Simulation summary

Al4Se3S (P3m1), +1.6% biaxial strain in the (0001) plane
functional: GW (G₀W₀@PBE)
calculated lowest direct band-gap energy E_dir: 2.957 eV

CdZn3O4 (Pm), -1% uniaxial strain along [010]
functional: HSE06@PBE
calculated lowest direct band-gap energy E_dir: 1.940 eV
measured: CdZn3O4 (alloy, P63mc): band gap 2.46 eV (film, near-band-edge luminescence)